GAM run on NbLaCa2O6 [R3] finished: mean electronic relative permittivity = 4.447, long-wavelength refractive index (mean over directions) = 2.109, birefringence (extraordinary less ordinary index) = -0.054
DFT-r2SCAN run on Ga2V5ZrN2 [Amm2] (remark: without LO-TO splitting) finished: top optical phonon = 612 cm⁻¹
rev-vdW-DF2 run on Sn2ZnC3N6 [C2/m], at 16 GPa finished: lowest optical phonon at the zone centre (negative if imaginary) = -142.5 cm⁻¹
HISS+SOC run on W2SrO6 [C2/m] finished: lowest optical phonon at the zone centre (negative if imaginary) = 114.3 cm⁻¹
Stillinger-Weber (force field) run on ordered Zn0.25Hg0.75Se0.5S0.25Te0.25 [Pm] finished: transverse speed of sound in a polycrystal = 1.667 km/s, elastic Debye temperature = 185.3 K
r2SCAN+D3(BJ) run on Sc4S [R-3m], at 0.5 GPa finished: volume = 22 Å³ per atom
DFT (LDA) run on Ba2GaNbO6 [Fm-3m], +3% biaxial strain in the (111) plane finished: computed band gap = 3.0 eV
HSE12 run on ε-titanium monoxide, +4.5% biaxial strain in the (0001) plane (remark: without LO-TO splitting) finished: top optical phonon = 549 cm⁻¹
DFT-PBEsol run on lanthanum aluminum germanide [I41md] finished: elastic constant C33 = 171.3 GPa, elastic constant C44 = 61.81 GPa, Poisson's ratio (Hill average) = 0.226, longitudinal speed of sound in a polycrystal = 5.078 km/s, transverse speed of sound in a polycrystal = 3.020 km/s, elastic Debye temperature = 351.0 K [observed: Debye temperature 436 K (LaPtSi-type tetragonal, calorimetric, heat capacity)]
rMS-RPBEl run on PdRuSc2 [P4/mmm] finished: computed band gap = 0.0 eV
DFT-r2SCAN run on Pd2AuSbSn [P3m1] finished: energy of formation = -0.3 eV per atom
DFT (LDA) run on SnInI2Br [Cm] (remark: doubtful: it relaxed to a cell whose proportions differ from the given one's by over 8%) finished: mean electron mass = 0.54 electron masses
PBEsol+U+SOC run on BiPt4Dy4Sb3 [P-43m] finished: largest spin moment on one atom = 4.896 μB, largest orbital moment on one atom, in size = 2.833 μB
HSE06+D3 run on HfSe2Br2 [C2/m] finished: computed band gap = 2.1 eV
PET-OMat-S (machine-learned potential) run on AgLaCdCa [P4mm] finished: volume = 28 Å³ per atom
PET-MAD-S 1.6 (machine-learned potential) run on In6P3As2Sb [P-4m2] finished: shear modulus (Hill average) = 25.86 GPa, Young's modulus (Hill average) = 67.51 GPa, elastic constant C11 = 97.37 GPa, elastic constant C12 = 28.75 GPa, elastic constant C13 = 46.67 GPa, elastic constant C33 = 80.36 GPa
DD-PBE0 run on indium monoselenide [C2/m] finished: computed band gap = 1.4 eV [observed: InSe (phase not stated): band gap 1.2 eV (direct, bulk)]
HSE06+D3 run on rhombohedral molybdenum disulfide finished: computed smallest direct gap = 2.290 eV
optB86b-vdW run on ScPt2Zn [I4/mmm] finished: density of states within about 0.2 eV of the Fermi level = 0.292 states/eV per atom, mean Fermi velocity = 7.345 10⁵ m/s
PET-OMAD-S (machine-learned potential) run on Cd4SnS5 [I4/mmm] finished: lowest optical phonon at the zone centre (negative if imaginary) = 37.53 cm⁻¹
DFT-HSE06 run on RbBr2 [C2/m] finished: lattice constant a = 9.080 Å, lattice constant b = 6.482 Å, lattice constant c = 8.743 Å, density = 3.168 g/cm³, mean distance to the nearest neighbour = 2.939 Å, mean distance from Rb to its 8 nearest neighbours = 3.613 Å
DFT-r2SCAN run on SnCaSr [Pnma] finished: highest zone-centre vibration of the computed cell = 189.3 cm⁻¹
DFT-PBEsol run on ordered PbSe0.8Te0.2 [R-3m] finished: volume = 29 Å³ per atom
DFT-PBEsol run on V2TiMoSi4 [Pmm2] finished: energy of formation = -0.4 eV per atom
HISS run on SnCd2LaGe [I4mm], on the lattice of LaAg2SnGe finished: computed band gap = 0.0 eV
DFT-PBEsol run on LaHgSbO [P4/nmm], on the lattice of LaHgAsO finished: density of states within about 0.2 eV of the Fermi level = 0.043 states/eV per atom
DFT-HSE06 run on PtSn3S7Se [R3m] finished: computed band gap = 1.6 eV
DFT-r2SCAN run on ZnCd5Se2Te4 [P3m1] finished: volume = 32 Å³ per atom
MACE-MPA-0 (machine-learned potential) run on Sn2Ge3C [P3m1] finished: lowest optical phonon at the zone centre (negative if imaginary) = 41.90 cm⁻¹
DFT-r2SCAN run on Co2TaSi2 [I4/mmm] finished: energy of formation = -0.4 eV per atom
DFT-HSE06 run on half-Heusler ZrNiGe [F-43m] finished: computed band gap = 0.8 eV
DFT-r2SCAN run on NiLaO2 [P4/mmm], -0.8% biaxial strain in the (001) plane (remark: doubtful) finished: energy relative to the unstrained cell = 1.809 meV/atom, mean in-plane stress, positive in tension = -3.005 GPa